Calculated properties

crystal, space group, case, theory, remark, result, experiment
chalcopyrite silver aluminum sulfide, -, -, OFR2, -, mean atomic volume 21 A^3/atom, volume = 20.80 Å³/atom (diffraction)
Cu3O2, R-3m, -, DFT-HSE06, -, net magnetic moment μ 0.2 μ_B/atom, -
trigonal Sn₃Bi₂Se₆, P-31m, -, DFT (LDA), doubtful: the cell's symmetry or starting geometry may have kept it from a lower structure, electronic density of states near the Fermi level (within about 0.4 eV) 0.132 states/eV per atom, -
hexagonal diamond silicon, P6₃/mmc, -, CHGNet 0.3.0 (machine-learned potential), -, incompressibility 85 GPa, "Si (diamond, Fd-3m): bulk modulus = 99 GPa"
SnZn2SeS2, C2/m, on the lattice of SnNi2SeS2, DFT-r2SCAN, -, electronic density of states near the Fermi level (within about 0.4 eV) 0.131 states/eV per atom, -
orthorhombic Ag₂AuCu₅, Amm2, -, MACE-MPA-0 (machine-learned potential), -, mean atomic volume 14 A^3/atom, -
Mn16PbGe, C2/m, -, DFT-r2SCAN, -, mean atomic volume 11 A^3/atom, -
orthorhombic FeZn₅, Cmmm, -, PBEsol+DMFT, -, calculated energy gap 0.0 eV, -